When lanthanum manganite (Pm-3m, no. 221) (P = 3 GPa) is calculated with CHGNet 0.3.0 (machine-learned potential), the average volume per atom is 12.0 Å³/atom. As measured, LaMnO3 (Pnma) at ambient pressure has a volume of 12.12 Å³/atom (diffraction).
When RuPt (P-6m2) (-1.5% biaxial strain in the (11-20) plane) is calculated with r2SCAN, the average volume per atom is 14.3 Å³/atom.
When TiAgAl2 (P4/mmm, no. 123) (P = 3 GPa) is calculated with LDA, the average volume per atom is 14.9 Å³/atom.
When KYS2 (R-3m, no. 166) (under uniaxial strain of +0.5% in the [11-20] direction) is calculated with WC, the average volume per atom is 25.2 Å³/atom. As measured, unstrained KYS2 (R-3m) has a volume of 25.54 Å³/atom (293 K, diffraction).
When TaNb4N5 (C2/m) (at 15 GPa) is calculated with PBEsol, the average volume per atom is 10.1 Å³/atom.
We ran LDA on CoAuAl3 (P3m1, no. 156) and found that its average volume per atom is 14.7 Å³/atom.
We ran PBE on O3-NaScO2 (R-3m, no. 166) (under uniaxial strain of -2.4% in the [0001] direction) and found that its average volume per atom is 11.8 Å³/atom. Measurements on unstrained NaScO2 (R-3m) find a volume of 11.77 Å³/atom (diffraction).
We ran PET-OMat-S (machine-learned potential) on ordered Zr0.5Ti0.5Si (Pmmn, no. 59) (P = 12 GPa) and found that its average volume per atom is 15.3 Å³/atom.
We ran PBE on Hf2SnO6 (Immm, no. 71) and found that its average volume per atom is 11.1 Å³/atom.
When thallium bismuth selenide (R-3m, no. 166) is calculated with revPBE, the average volume per atom is 31.9 Å³/atom.
When Al2Cu (C2/m, no. 12) is calculated with PBEsol, the average volume per atom is 14.3 Å³/atom. When Al2Cu (I4/mcm) is measured, the volume is 14.96 Å³/atom (diffraction).
When CoPdGe2 (P21, no. 4) is calculated with SevenNet-l3i5 (machine-learned potential), the average volume per atom is 14.5 Å³/atom.
When Mg2Cd4SeTe5 (Pmm2) is calculated with PET-MAD-S 1.6 (machine-learned potential), the average volume per atom is 33.6 Å³/atom.
When cubic cadmium telluride is calculated with LDA, the average volume per atom is 32.6 Å³/atom. In experiments on it, the volume is 34.01 Å³/atom (diffraction).
When NbMo3N4 (C2/m) is calculated with PET-OMAD-S (machine-learned potential), the average volume per atom is 10.0 Å³/atom.
When Fe2AlO4 spinel (Fd-3m) is calculated with PET-OMat-S (machine-learned potential), the average volume per atom is 10.4 Å³/atom.
When In2Ga3Sb3N8 (Pm) is calculated with PET-OMAD-S (machine-learned potential), the average volume per atom is 14.8 Å³/atom.
We ran PBEsol on TaW (Cmme, no. 67) (ε_biax = +1% in the (100) plane) and found that its average volume per atom is 16.7 Å³/atom.
When TaCo3 (R-3m) (at 15 GPa) is calculated with PET-OMAD-S (machine-learned potential), the average volume per atom is 11.0 Å³/atom. In the lab, TaCo3 (R-3m) at ambient pressure shows a volume of 12.21 Å³/atom (diffraction).
When CuZr (Cmcm) (-3% biaxial strain in the (100) plane) is calculated with PET-OMat-S (machine-learned potential), the average volume per atom is 17.3 Å³/atom.
We ran PBE on Pt3Ag5 (Pm, no. 6) and found that its average volume per atom is 16.9 Å³/atom.
We ran PBEsol on WTiCN (R3m, no. 160) and found that its average volume per atom is 9.9 Å³/atom.
When Sn3Si (R3m) is calculated with PBE, the average volume per atom is 32.2 Å³/atom.
When cobalt (Fm-3m, no. 225) (in the ferromagnetic phase) is calculated with LDA, the average volume per atom is 10.0 Å³/atom. Experiment gives Co (Fm-3m) a volume of 11.17 Å³/atom (diffraction).
We ran PBE+D3 on Cs2LiBiBr6 (Fm-3m, no. 225) (under uniaxial strain of +1% in the [111] direction) and found that its average volume per atom is 35.7 Å³/atom.
We ran PBE on Ti2Nb3VN6 (Cm, no. 8) (ε_biax = -1% in the (001) plane) and found that its average volume per atom is 10.0 Å³/atom.
When Ga2AlP3 (P3m1, no. 156) (ε_biax = +1% in the (0001) plane) is calculated with CHGNet 0.3.0 (machine-learned potential), the average volume per atom is 21.0 Å³/atom.
We ran PBE on C40 chromium disilicide and found that its average volume per atom is 11.8 Å³/atom. Experiment gives it a volume of 12.02 Å³/atom (diffraction).
We ran PET-OMat-S (machine-learned potential) on CuMn2BiSe4 (Cm, no. 8) (under uniaxial strain of +1% in the [010] direction) and found that its average volume per atom is 26.8 Å³/atom.
We ran PET-OMat-S (machine-learned potential) on Co4NiSi10 (I4/m, no. 87) (ε_biax = -2.25% in the (001) plane) and found that its average volume per atom is 12.7 Å³/atom.
We ran PET-OMAD-S (machine-learned potential) on tetragonal zircon bismuth vanadate (I41/amd, no. 141) and found that its average volume per atom is 14.2 Å³/atom. In the lab, it shows a volume of 14.63 Å³/atom (diffraction).
When FePtNi6 (Cmcm, no. 63) (ε_biax = +0.75% in the (010) plane) is calculated with PET-OMat-S (machine-learned potential), the average volume per atom is 11.7 Å³/atom.